Computed values

trigonal HfZrTaN3 in P3m1, #156 | SevenNet-0 (machine-learned potential) | polycrystalline shear modulus in the Voigt-Reuss-Hill approximation 77.93 GPa | VRH Young's modulus 215.3 GPa | elastic tensor component C11 402.8 GPa | elastic tensor component C12 244.8 GPa | elastic tensor component C13 266.2 GPa | elastic tensor component C33 364.5 GPa
cubic NaCsGeBr6 in F-43m, #216 | PBEsol+D3 (remark: doubtful) | polycrystalline shear modulus in the Voigt-Reuss-Hill approximation 6.47 GPa | VRH Young's modulus 17.32 GPa | elastic tensor component C11 35.57 GPa | elastic tensor component C12 9.00 GPa | elastic tensor component C44 3.81 GPa | Poisson's ratio (Voigt–Reuss–Hill average) 0.338
monoclinic Mg4As2BrCl in P2/m, #10 | DFT-PBE | polycrystalline shear modulus in the Voigt-Reuss-Hill approximation 20.51 GPa | VRH Young's modulus 53.77 GPa | Poisson's ratio (Voigt–Reuss–Hill average) 0.311 | longitudinal sound velocity vl (polycrystalline) 4.762 km/s | transverse elastic wave velocity in the polycrystal 2.495 km/s | θD^el 292.9 K
rhombohedral ordered In0.2Ga0.8As in R3m, #160 | GFN1-xTB (tight binding) | polycrystalline shear modulus in the Voigt-Reuss-Hill approximation 25.71 GPa | VRH Young's modulus 67.22 GPa | elastic tensor component C11 95.52 GPa | elastic tensor component C12 40.42 GPa | elastic tensor component C13 35.86 GPa | elastic tensor component C33 107.9 GPa
monoclinic HfVO4 in P21, #4 | PET-OMat-S (machine-learned potential) | polycrystalline shear modulus in the Voigt-Reuss-Hill approximation 84.80 GPa | VRH Young's modulus 222.7 GPa | Poisson's ratio (Voigt–Reuss–Hill average) 0.313 | longitudinal sound velocity vl (polycrystalline) 6.641 km/s | transverse elastic wave velocity in the polycrystal 3.465 km/s | θD^el 511.4 K
trigonal YScAlN3 in P3m1, #156 | DFT (LDA) | polycrystalline shear modulus in the Voigt-Reuss-Hill approximation 130.7 GPa | VRH Young's modulus 326.1 GPa | elastic tensor component C11 390.9 GPa | elastic tensor component C12 138.6 GPa | elastic tensor component C13 107.6 GPa
tetragonal Zn3SSe2 in I-4m2, #119 | DFT-PBE | polycrystalline shear modulus in the Voigt-Reuss-Hill approximation 28.74 GPa | VRH Young's modulus 74.45 GPa | elastic tensor component C11 106.4 GPa | elastic tensor component C12 27.53 GPa | elastic tensor component C13 48.44 GPa
Li2IBr in P4/mmm | PET-OMat-S (machine-learned potential) | polycrystalline shear modulus in the Voigt-Reuss-Hill approximation 13.96 GPa | VRH Young's modulus 34.41 GPa | elastic tensor component C11 42.26 GPa | elastic tensor component C12 7.55 GPa | elastic tensor component C13 13.99 GPa | elastic tensor component C33 37.34 GPa
tetragonal ordered AlAs0.5Sb0.5 in P-4m2, #115 | DFT-PBE | polycrystalline shear modulus in the Voigt-Reuss-Hill approximation 34.40 GPa | VRH Young's modulus 85.82 GPa | elastic tensor component C11 108.6 GPa | elastic tensor component C12 20.93 GPa | elastic tensor component C13 40.37 GPa
fcc chromium dihydride | DFT (r2SCAN) (remark: not the ground state; doubtful) | polycrystalline shear modulus in the Voigt-Reuss-Hill approximation 64.68 GPa | VRH Young's modulus 155.4 GPa | elastic tensor component C11 169.6 GPa | elastic tensor component C12 45.24 GPa | elastic tensor component C44 66.42 GPa | Poisson's ratio (Voigt–Reuss–Hill average) 0.201
monoclinic Zn3HgSSe2Te in Pm, #6 | PET-OMAD-S (machine-learned potential) | polycrystalline shear modulus in the Voigt-Reuss-Hill approximation 21.59 GPa | VRH Young's modulus 57.44 GPa | Poisson's ratio (Voigt–Reuss–Hill average) 0.330 | longitudinal sound velocity vl (polycrystalline) 3.747 km/s | transverse elastic wave velocity in the polycrystal 1.886 km/s | θD^el 217.0 K
NaLaSn2O6 in Fm-3m, at 12 GPa | DFT (r2SCAN) | polycrystalline shear modulus in the Voigt-Reuss-Hill approximation 111.0 GPa | VRH Young's modulus 286.6 GPa | elastic tensor component C11 434.6 GPa | elastic tensor component C12 126.5 GPa | elastic tensor component C44 88.87 GPa
NaCl-type gallium(III) arsenide | GFN1-xTB (tight binding) | polycrystalline shear modulus in the Voigt-Reuss-Hill approximation 22.07 GPa | VRH Young's modulus 59.74 GPa | total energy per atom referenced to the zinc-blende (B3) structure 213.3 meV atom⁻¹ | Poisson's ratio (Voigt–Reuss–Hill average) 0.353 | longitudinal sound velocity vl (polycrystalline) 3.988 km/s | transverse elastic wave velocity in the polycrystal 1.900 km/s; vs experiment: GaAs (F-43m): shear modulus 46.6 GPa, Poisson's ratio 0.24, longitudinal speed of sound 5150 m/s, transverse speed of sound 3.35 km/s (single crystal, 300 K, piezoelectrically active shear mode); GaAs (zincblende, F-43m): Young's modulus 120 GPa
VW2N3 in R32 | SevenNet-l3i5 (machine-learned potential) | polycrystalline shear modulus in the Voigt-Reuss-Hill approximation 121.8 GPa | VRH Young's modulus 325.3 GPa | elastic tensor component C11 479.5 GPa | elastic tensor component C12 241.7 GPa | elastic tensor component C13 222.6 GPa | elastic tensor component C33 664.8 GPa
Cd5SSe4 in R3m | PET-OMat-S (machine-learned potential) | polycrystalline shear modulus in the Voigt-Reuss-Hill approximation 15.56 GPa | VRH Young's modulus 41.93 GPa | elastic tensor component C11 70.82 GPa | elastic tensor component C12 34.88 GPa | elastic tensor component C13 30.84 GPa | elastic tensor component C33 76.65 GPa
monoclinic HfSnTi2O8 in P2, #3 | DFT-PBEsol | polycrystalline shear modulus in the Voigt-Reuss-Hill approximation 49.00 GPa | VRH Young's modulus 135.1 GPa | Poisson's ratio (Voigt–Reuss–Hill average) 0.378 | longitudinal sound velocity vl (polycrystalline) 6.614 km/s | transverse elastic wave velocity in the polycrystal 2.929 km/s
MgZnO2 in P3m1 | rigid-ion Morse (force field) | polycrystalline shear modulus in the Voigt-Reuss-Hill approximation 34.34 GPa | VRH Young's modulus 94.89 GPa | elastic tensor component C11 190.8 GPa | elastic tensor component C12 126.5 GPa | elastic tensor component C13 110.4 GPa | elastic tensor component C33 146.9 GPa
Nb3PtSi4 in Pm | MACE-MPA-0 (machine-learned potential) | polycrystalline shear modulus in the Voigt-Reuss-Hill approximation 37.35 GPa | VRH Young's modulus 104.5 GPa
Ba2GaTaO6 in P4/mmm | DFT-PBEsol | polycrystalline shear modulus in the Voigt-Reuss-Hill approximation 102.8 GPa | VRH Young's modulus 254.7 GPa | elastic tensor component C11 331.4 GPa | elastic tensor component C12 103.3 GPa | elastic tensor component C13 100.0 GPa
monoclinic ordered Sn0.5Si4.5C in Cm, #8 | PET-OMat-S (machine-learned potential) | polycrystalline shear modulus in the Voigt-Reuss-Hill approximation 59.20 GPa | VRH Young's modulus 148.2 GPa
hexagonal indium(III) nitride in P63/mmc, #194 | GFN1-xTB (tight binding) | polycrystalline shear modulus in the Voigt-Reuss-Hill approximation 26.21 GPa | VRH Young's modulus 72.53 GPa | total energy per atom referenced to the wurtzite (B4) structure 362.6 meV atom⁻¹ | Poisson's ratio (Voigt–Reuss–Hill average) 0.384
cubic TiPtSi in F-43m, #216 | PET-OMat-S (machine-learned potential) | polycrystalline shear modulus in the Voigt-Reuss-Hill approximation 70.97 GPa | VRH Young's modulus 185.9 GPa | elastic tensor component C11 230.7 GPa | elastic tensor component C12 129.2 GPa | elastic tensor component C44 88.83 GPa | Poisson's ratio (Voigt–Reuss–Hill average) 0.310
orthorhombic MgZnSiO4 in I212121, #24 | rigid-ion Morse (force field) | polycrystalline shear modulus in the Voigt-Reuss-Hill approximation 38.28 GPa | VRH Young's modulus 104.6 GPa | Poisson's ratio (Voigt–Reuss–Hill average) 0.366 | longitudinal sound velocity vl (polycrystalline) 6.942 km/s | transverse elastic wave velocity in the polycrystal 3.190 km/s | θD^el 474.6 K
tetragonal Ba3ZrHf2O9 in P4/mmm, #123 | MACE-MPA-0 (machine-learned potential) | polycrystalline shear modulus in the Voigt-Reuss-Hill approximation 92.84 GPa | VRH Young's modulus 232.4 GPa | elastic tensor component C11 296.4 GPa | elastic tensor component C12 86.29 GPa | elastic tensor component C13 85.83 GPa | elastic tensor component C33 295.9 GPa
B1 zinc(II) selenide | SevenNet-l3i5 (machine-learned potential) | polycrystalline shear modulus in the Voigt-Reuss-Hill approximation 31.71 GPa | VRH Young's modulus 82.67 GPa | elastic tensor component C11 105.5 GPa | elastic tensor component C12 52.47 GPa | elastic tensor component C44 35.72 GPa; vs experiment: ZnSe (F-43m): shear modulus 28.9 GPa (polycrystal, ultrasonic pulse-echo overlap), Young's modulus 67.2 GPa (polycrystal, 298 K, chemical vapour deposited)
monoclinic PbGe2Si3N8 in Pm, #6 | DFT-PBEsol | polycrystalline shear modulus in the Voigt-Reuss-Hill approximation 72.40 GPa | VRH Young's modulus 185.4 GPa
rhombohedral Bi2Se3 in R-3m | GFN1-xTB (tight binding) | polycrystalline shear modulus in the Voigt-Reuss-Hill approximation 17.04 GPa | VRH Young's modulus 45.32 GPa | elastic tensor component C11 83.11 GPa | elastic tensor component C12 33.55 GPa | elastic tensor component C13 32.60 GPa | elastic tensor component C33 50.03 GPa; vs experiment: Bi2Se3 (R-3m): Young's modulus 58.6 GPa (film, polycrystalline, (00l)-textured, nanoindentation)
wurtzite AlSb in P63mc | TPSS | polycrystalline shear modulus in the Voigt-Reuss-Hill approximation 29.00 GPa | VRH Young's modulus 73.30 GPa | elastic tensor component C11 94.12 GPa | elastic tensor component C12 34.63 GPa | elastic tensor component C13 24.78 GPa; vs experiment: AlSb (F-43m): Young's modulus 83 GPa (polycrystal, 298 K); AlSb (zincblende, F-43m): shear modulus 31.1 GPa (isotropic polycrystal average)
trigonal TiMoN in P3m1, #156 | SevenNet-l3i5 (machine-learned potential) | polycrystalline shear modulus in the Voigt-Reuss-Hill approximation 87.89 GPa | VRH Young's modulus 238.3 GPa | elastic tensor component C11 400.0 GPa | elastic tensor component C12 184.6 GPa | elastic tensor component C13 213.4 GPa | elastic tensor component C33 472.5 GPa
orthorhombic Fe2CoPt in Pmmm, #47 | PET-OMat-S (machine-learned potential) | polycrystalline shear modulus in the Voigt-Reuss-Hill approximation 55.89 GPa | VRH Young's modulus 152.4 GPa | Poisson's ratio (Voigt–Reuss–Hill average) 0.364 | longitudinal sound velocity vl (polycrystalline) 4.681 km/s | transverse elastic wave velocity in the polycrystal 2.166 km/s | θD^el 311.0 K
trigonal VTaNbC3 in P3m1, #156 | SevenNet-l3i5 (machine-learned potential) | polycrystalline shear modulus in the Voigt-Reuss-Hill approximation 156.5 GPa | VRH Young's modulus 402.1 GPa | elastic tensor component C11 519.9 GPa | elastic tensor component C12 203.2 GPa | elastic tensor component C13 225.4 GPa | elastic tensor component C33 453.0 GPa
HfSn5N8 in F-43m | PET-OMAD-S (machine-learned potential) | polycrystalline shear modulus in the Voigt-Reuss-Hill approximation 102.6 GPa | VRH Young's modulus 259.5 GPa | elastic tensor component C11 287.0 GPa | elastic tensor component C12 132.4 GPa | elastic tensor component C44 124.0 GPa